First-principles data

compound	space group	system	theory	remark	result	experiment
monoclinic strontium acetylide (SrC₂)	#12	at the lattice parameters of CaC₂	DD-r2SCANH	-	computed direct band gap 4.193 eV	-
rhombohedral Sb₆WO₁₂	#148	-	r2SCAN+D3(BJ)	-	highest Γ-point phonon frequency of the simulation cell 875.5 cm^-1	-
monoclinic Sr₂ZnCd₃Al₂Si₂	#5	-	GGA-PBEsol	-	lowest optical-branch frequency at the BZ center (negative for an imaginary mode) 71.73 cm^-1	-
trigonal Pb₃Sn₃S₂Se₄	#164	uniaxially strained by +0.75% along [1-100]	rev-vdW-DF2	-	strain energy 0.290 meV atom⁻¹; σ_uniaxial (tensile > 0) 0.433 GPa	-
monoclinic ordered NbSe₀.₇₅S₁.₂₅	#8	-	DFT-LDA	doubtful: it includes the strain energy of another functional's geometry	formation energy from the elements -1.04 eV/atom	-
tetragonal Mn₃FeAl₄	#123	-	PBEsol+SOC	-	magnetization M 0.75 μ_B/atom	-
hexagonal MoRu₂Ni	#187	under 6 GPa pressure	r2SCAN+rVV10	-	computed E_gap 0.00 eV	-
WMoRuNi	Pmm2	-	HSE06 hybrid DFT	-	computed E_gap 0.00 eV	-
trigonal SrCdZn₂Si₂	#164	-	GGA-PBEsol	-	ρ(300 K) 46.6 micro-ohm cm	-
BN	Fmm2	at 2 GPa	r2SCAN+rVV10	-	atomic volume 8.5 Å^3/atom	BN (F-43m) at ambient pressure: volume = 5.91 Å³/atom (diffraction)
tetragonal Co₂HfGa	#123	(001) biaxial strain, ε = -3%	MACE-MPA-0 (machine-learned potential)	-	atomic volume 13.3 Å^3/atom	-
RbVOBr3Cl	P1	-	rVV10	without LO-TO splitting	highest optical phonon frequency at Γ 957 cm^-1	-
CuAl3Ga2O8	Imm2	-	HSE06 hybrid DFT	-	formation energy from the elements -2.33 eV/atom	-
ZrGa2Al	I-4m2	-	r2SCAN meta-GGA	-	density of states within about 0.2 eV of the Fermi energy 0.269 states/eV per atom; average Fermi velocity 7.664 10⁵ m/s; free-carrier plasma energy averaged over all directions 5.060 eV; ħω_p,ab 5.233 eV; ωp ∥ c 4.697 eV; bulk resistivity × MFP, directional mean 15.76 10⁻¹⁶ Ω m²	-
Li2IBr	I-42d	-	DFT-LDA	doubtful: it includes the strain energy of another functional's geometry	formation energy from the elements -1.62 eV/atom	-
half-Heusler MgPdSb	#216	-	HSE06 hybrid DFT	-	computed E_gap 0.00 eV	-
monoclinic Ag₂Ga₂GeO₆	#12	-	OFR2	-	computed E_gap 1.01 eV	-
orthorhombic ScZrRuCu	#44	-	HSE06 hybrid DFT	-	computed E_gap 0.00 eV	-
In2Al2PBi3	P3m1	on the lattice of In2Al2PSb3	HSE06 hybrid DFT	doubtful: the cell isn't fully relaxed	computed E_gap 0.00 eV	-
orthorhombic BeCd₂O₃	#44	-2.4% biaxial strain in (001), no Poisson relaxation	GGA-PBEsol	-	strain energy 12.19 meV atom⁻¹; average in-plane stress (σxx + σyy)/2 (tensile > 0) -7.013 GPa	-
cubic WMnNiAl	#216	[001], [110] shear strain component = +3%	HSE06 hybrid DFT	-	lowest optical-branch frequency at the BZ center (negative for an imaginary mode) 159.8 cm^-1	-
tetragonal BaAgGe₃	#107	-	HSE12	-	computed E_gap 0.00 eV	-
cubic Nb₂CrCu	#225	-	PET-OMAD-S (machine-learned potential)	-	atomic volume 14.6 Å^3/atom	-
tetragonal ZnTl₂SnP₄	#121	-	MACE-MPA-0 (machine-learned potential)	-	atomic volume 25.4 Å^3/atom	-